{"formula": "K2TeCl4Br2", "sg": "I4/mmm, #139", "xc": "r²SCAN", "cell volume per atom [Å3/atom]": 31}
{"formula": "FeAlSn", "sg": "I4mm, #107", "case": "+2.25% biaxial strain parallel to (001)", "xc": "LDA", "calculated band gap [eV]": 0.0}
{"formula": "C8H7IO2Ru", "sg": "P-1, #2", "xc": "DD-RSH-CAM+SOC", "calculated minimum direct band gap [eV]": 5.102}
{"formula": "L12 FePd3", "sg": "Pm-3m", "xc": "HSE06", "calculated band gap [eV]": 0.0, "experiment": "band gap 0 eV (a metal, no gap)"}
{"formula": "Cs2KAg3O6", "sg": "C2/m, #12", "xc": "MACE-MPA-0 (machine-learned potential)", "ΔEf [eV atom⁻¹]": -0.7}
{"formula": "AgCdGaTe3", "sg": "Cc, #9", "xc": "PBEsol", "remark": "doubtful: it relaxed to a cell whose proportions differ from the given one's by over 8%", "ΔEf [eV atom⁻¹]": -0.3}
{"formula": "C15H10O2", "sg": "P-1", "case": "at 1.5 GPa", "xc": "rVV10", "cell volume per atom [Å3/atom]": 9, "experiment": "C15H10O2 (P-1) at ambient pressure: volume 9.78 Å³/atom (296 K, diffraction)"}
{"formula": "HfTiPd2Ni2Al2", "sg": "Pmn2_1, #31", "case": "(001) plane strained biaxially by +2%, remaining dimensions unchanged", "xc": "PBEsol", "calculated band gap [eV]": 0.0}
{"formula": "Ca2ZnS3", "sg": "P-3m1", "xc": "PBEsol", "static εr": 25}
{"formula": "BiI", "sg": "F-43m, #216", "xc": "LDA", "ΔEf [eV atom⁻¹]": 0.3, "experiment": "BiI (C2/m): formation enthalpy -13.33 kcal/mol (298 K)"}
{"formula": "Ta6NiAs2", "sg": "P-62m, #189", "xc": "HISS", "electronic DOS in a window of about ±0.2 eV centered on the Fermi energy [states/eV per atom]": 0.549}
{"formula": "hexagonal WC", "sg": "P-6m2, #187", "xc": "PBEsol", "K0 [GPa]": 410, "experiment": "bulk modulus 443 GPa (α-WC)"}